First-principles data

## Ti₃SnO (Pm-3m, cubic)
DFT (r2SCAN) results
magnetic moment per atom: 0.68 μB/atom

## 4H-zinc monosulfide (P6₃mc, hexagonal), P63mc symmetry prior to optimization
DFT (r2SCAN) results
volume: 19.6 Å^3/atom
observed: volume 19.81 Å³/atom (4-layer polytype, diffraction)

## Hf₄Nb₄Mo (I4/mmm, tetragonal), [100] axis strained uniaxially by -2.4%
DFT (r2SCAN) results
volume: 19.2 Å^3/atom

## rubidium iodide (R3m, rhombohedral)
SOGGA results
harmonic average of the effective mass of holes over crystal directions: 1.297 mₑ

## Cd₃Hg₂S₃Te₂ (I-4m2, tetragonal), [001] axis strained uniaxially by +1.2%
SOGGA11 results
volume: 32.3 Å^3/atom

## MoTiSe2Te2 (P3m1), at 1.5 GPa
r2SCAN+rVV10 results
mean density of states in a window of roughly ±0.2 eV centred on EF: 0.392 states/eV per atom

## In₂Al₂P₃Sb (R3m, rhombohedral), biaxial ε∥ = -2%, (11-20) plane
MACE-MPA-0 (machine-learned potential) results
elastic strain energy: 7.597 meV/atom
mean in-plane stress (negative in compression): -2.425 GPa

## α-tungsten(VI) chloride, [1-100], [11-20] shear strain component = +4.5%
DFT-LDA results
remark: doubtful
harmonic average of the effective mass of holes over crystal directions: 3.673 mₑ

## Y₅Mo₂S₁₂ (C2/m, monoclinic)
DFT (r2SCAN) results
formation energy per atom: -1.76 eV/atom

## Pb₄SSe₂Te (C2/m, monoclinic), biaxial ε∥ = -0.75%, (001) plane
PET-OMAD-S (machine-learned potential) results
volume: 28.7 Å^3/atom

## Sr₃Ca₃As₄Sb₂ (P-62m, hexagonal)
hybrid DFT (HSE06) results
calculated minimum direct band gap: 1.323 eV

## CH₃Cl (P2₁/c, monoclinic), at 2 GPa
rVV10 results
distance from chlorine to the furthest atom in its first coordination sphere: 1.806 Å
(V − V0)/V0: -15.16 %

## Fe₂Ni₄SeS₃ (Cm, monoclinic)
DFT (r2SCAN) results
formation energy per atom: -0.22 eV/atom

## Lu₂NiZnO₆ (C2/m, monoclinic)
hybrid DFT (HSE06) results
electron band mass: 1.77 mₑ

## PtIn₃ (I4/mmm, tetragonal)
BLYP results
calculated energy gap: 0.00 eV

## La₈Pt₂Se₂TeS₃ (C2/m, monoclinic), biaxial ε∥ = -2.25%, (100) plane
DFT (r2SCAN) results
distance from selenium to the furthest atom in its first coordination sphere: 3.125 Å
strain component in the direction normal to (100): 1.171 %

## AgAuGa2O4 (C2)
rev-vdW-DF2 results
formation energy per atom: -1.09 eV/atom

## CoAl6Ge2 (P-6), -4.5% uniaxial strain along [11-20]
MACE-MPA-0 (machine-learned potential) results
elastic strain energy: -1.350 meV/atom
uniaxial normal stress (compression negative): 0.140 GPa

## Cu₂SnSiCl₁₂ (P-1, triclinic)
DFT (r2SCAN) results
formation energy per atom: -0.88 eV/atom

## SrCu₃Ge₄O₁₂ (Im-3, cubic)
DFT (PBEsol) results
remark: doubtful: two programs disagree under PBEsol
bulk modulus: 211 GPa

## rock-salt yttrium(III) nitride, biaxial ε∥ = -1%, (111) plane
MACE-MPA-0+D3(BJ) (machine-learned potential) results
elastic strain energy: 3.488 meV/atom
mean in-plane stress (negative in compression): -3.928 GPa

## Ca₄Hf₃TiO₁₁ (Pm, monoclinic), keeping the Sr₄Hf₃TiO₁₁ lattice
DFT (r2SCAN) results
average nearest-neighbor distance ⟨dNN⟩: 2.111 Å
mean first-shell distance ⟨R⟩ for the Ca site: 2.459 Å

## MnFeCo3Ni3 (P4mm), +3.6% biaxial strain in the (001) plane, other dimensions held
DFT-LDA results
calculated energy gap: 0.00 eV

## BaPtSn (P2₁3, cubic)
PET-MAD-S 1.6 (machine-learned potential) results
remark: without LO-TO splitting
highest phonon wavenumber at q = 0 (without LO–TO splitting): 203 cm⁻¹

## Sc₂CoGa (P4/mmm, tetragonal)
DFT-LDA results
volume: 15.8 Å^3/atom

## CaYCo₂Ga (Imm2, orthorhombic)
MACE-MPA-0 (machine-learned potential) results
volume: 18.7 Å^3/atom

## Nb₄FeCu₃ (P4/mmm, tetragonal)
DFT (PBEsol) results
bulk modulus: 186 GPa

## C14H12N2O4 (P-1)
GLLB-SC results
remark: doubtful
harmonic average of the effective mass of holes over crystal directions: 4.598 mₑ

## Sc₄CoCu₃ (P4/mmm, tetragonal)
hybrid DFT (HSE06) results
calculated energy gap: 0.00 eV

## La₃CuGeS₇ (P6₃, hexagonal)
hybrid DFT (HSE06) results
calculated minimum direct band gap: 2.927 eV
observed: band gap 2.57 eV

## Mg₂CdBN₃ (P6₃/mmc, hexagonal), keeping the Mg₂ZnBN₃ lattice
DFT (r2SCAN) results
single-crystal elastic constant C11: 238.2 GPa
single-crystal elastic constant C12: 260.3 GPa
single-crystal elastic constant C13: 84.20 GPa
single-crystal elastic constant C33: 307.4 GPa
single-crystal elastic constant C44: 6.71 GPa

## NbCo3NiAg (R3m)
DFT (PBEsol) results
mean density of states in a window of roughly ±0.4 eV centred on EF: 1.112 states/eV per atom
spin polarization near EF: -39.83 %
maximum local spin moment: 0.869 Bohr magnetons